Calculations on cubic Pd (space group Fm-3m, cubic) with PET-OMAD-S (machine-learned potential) yield a V/N of 14.5 Å3/atom. As measured, Pd (Fm-3m) has a volume of 14.71 Å³/atom (diffraction).
With DFT (r2SCAN), we obtain for trigonal ordered K0.5Na0.5ZnAs (space group P-3m1, trigonal) an E_form of -0.58 eV atom⁻¹.